Simulation summary

Measurements on CuWO4 (P-1) find an ordered moment of 0.67 μB (triclinic cuproscheelite, for Cu). triclinic copper tungstate was studied in Hartree-Fock (remark: not the ground state), where its largest atomic spin magnetic moment equals 0.950 Bohr magnetons.
As replacing Sb (next to 2 Sb and 4 Sn) in orthorhombic SnSb3 (Pmm2) (1/24 substitution) was studied in DFT (r2SCAN) (remark: doubtful: the cells may differ in a second way, such as a distortion that only some of them made, so their differences needn't come from the stated change), where its unit cell dimension a equals 4.290 Å, its b lattice parameter equals 6.079 Å, its lattice parameter c equals 4.600 Å, its mean distance between the dopant and its 6 nearest neighbours equals 3.045 Å and its change in cell volume per atom equals 1.362 %.